First-principles data

crystal & space group & case & functional & remark & result & lab value \\
\hline
Co3Cu4Al5 & Cmm2 & - & DFT-PBEsol & - & V/N 12.8 Å3/atom & - \\
trigonal ZnSiN$_{2}$ & P3m1 & +2.25% shear strain between [11-20] and [1-100] & PBE0@PBE & - & calculated energy gap 2.66 eV & - \\
Ba3Sc2O6 & I4/mmm & on the lattice of Ba3In2O6 & DFT (LDA) & - & harmonic mean of the directional hole effective masses 1.369 m₀ & - \\
cubic perovskite RbPbCl3 & Pm-3m & at 2 GPa & DFT-PBE & - & m$_{e}$* 0.25 m₀ & - \\
tetragonal Na$_{4}$RuO$_{4}$ & I4/m & - & MACE-MPA-0 (machine-learned potential) & without LO-TO splitting & ω$_{max}$(Γ) 622 cm^-1 & - \\
cubic Ba2BiTaO6 & Fm-3m & - & DFT-PBEsol & - & cell parameter a 8.589 Å; density 7.973 g/cc; average nearest-neighbor distance ⟨d$_{NN}$⟩ 2.229 Å & - \\
Sc2O3 & Ia-3 & on the lattice of Y2O3 & DFT-r2SCAN & doubtful & harmonic mean of the directional hole effective masses 1.361 m₀ & - \\
AgBS2 & Pmc21 & - & rev-vdW-DF2 & - & cell parameter a 3.134 Å; lattice parameter b 4.041 Å; c-axis length 12.09 Å; density 3.965 g/cc; average nearest-neighbor distance ⟨d$_{NN}$⟩ 2.010 Å & - \\
monoclinic Au$_{3}$Ag$_{5}$ & Pm & - & SevenNet-l3i5 (machine-learned potential) & - & lowest optical-branch frequency at the BZ center (negative for an imaginary mode) 44.63 cm^-1 & - \\
Heusler Co$_{2}$MnSi & - & on the lattice of Co2MnGa & DFT-r2SCAN & - & bulk modulus B 186 GPa & - \\
trigonal CdZnO$_{2}$ & P3m1 & +2.4% biaxial strain in the (0001) plane & DFT-PBEsol & - & cell parameter a 3.454 Å; c-axis length 5.488 Å; density 6.144 g/cc; average nearest-neighbor distance ⟨d$_{NN}$⟩ 2.027 Å; minimum first-shell distance around Zn 1.946 Å; d$_{max}$ from Zn to its first coordination shell 2.057 Å & - \\
hexagonal TaCr$_{5}$N$_{6}$ & P-6m2 & -1.5% biaxial strain in the (0001) plane & DFT-PBE & - & cell parameter a 2.705 Å; c-axis length 15.94 Å; density 8.630 g/cc; average nearest-neighbor distance ⟨d$_{NN}$⟩ 2.035 Å; minimum first-shell distance around Ta 2.182 Å; d$_{max}$ from Ta to its first coordination shell 2.182 Å & - \\
cubic LiGaO$_{2}$ & Fd-3m & - & DFT-PBEsol & - & ΔE$_{f}$ -2.05 eV per atom & - \\
α-Ga & - & at 8 GPa & PET-OMat-S (machine-learned potential) & - & lowest optical-branch frequency at the BZ center (negative for an imaginary mode) 83.71 cm^-1 & - \\
Fe$_{3}$K$_{2}$RbF$_{9}$ & No. 194 & - & PBE+U & - & ΔE$_{f}$ -2.78 eV per atom & - \\
anti-La2O3-type Mg$_{3}$Sb$_{2}$ & - & - & DFT (LDA) & - & elastic stiffness c44 18.43 GPa; isotropic Poisson ratio (VRH) 0.308; longitudinal wave velocity of the polycrystalline aggregate 4.265 km s⁻¹; aggregate shear-wave velocity V$_{S}$ 2.246 km s⁻¹; elastic Debye temperature θ$_{D}$ 254.6 K & longitudinal speed of sound = 3.794 km/s (polycrystal, resonant ultrasound spectroscopy), transverse speed of sound = 1.98 km/s, Debye temperature = 241 K (single crystal, calorimetric, T^3 term of low-temperature heat capacity) \\
trigonal GeTaCSn & P3m1 & - & SevenNet-l3i5 (machine-learned potential) & - & V/N 19.4 Å3/atom & - \\
cubic LaAg & Pm-3m & - & DFT-PBEsol & - & V/N 26.4 Å3/atom & volume = 26.58 Å³/atom (diffraction) \\
rock-salt SnSe & Fm-3m & - & DFT (LDA) & - & V/N 26.3 Å3/atom & volume = 27.27 Å³/atom (diffraction) \\
cubic Laves phase TiCo$_{2}$ & - & - & PET-OMat-S (machine-learned potential) & - & V/N 12.2 Å3/atom & volume = 12.55 Å³/atom (diffraction) \\
orthorhombic In$_{2}$AlAs$_{2}$Sb & Imm2 & - & DFT-PBEsol & - & cell parameter a 4.303 Å; lattice parameter b 4.335 Å; c-axis length 18.29 Å; density 5.141 g/cc; average nearest-neighbor distance ⟨d$_{NN}$⟩ 2.600 Å & - \\
Y2ScInN4 & I4/mmm & +1% biaxial strain in the (110) plane & PET-OMAD-S+D3(BJ) (machine-learned potential) & - & V/N 13.0 Å3/atom & - \\
rhombohedral NaSn$_{2}$As$_{2}$ & R-3m & - & r²SCAN+rVV10 & - & ΔE$_{f}$ -0.33 eV per atom & - \\
Ta5NbN6 & R3 & - & DFT-PBE & - & ΔE$_{f}$ -0.96 eV per atom & - \\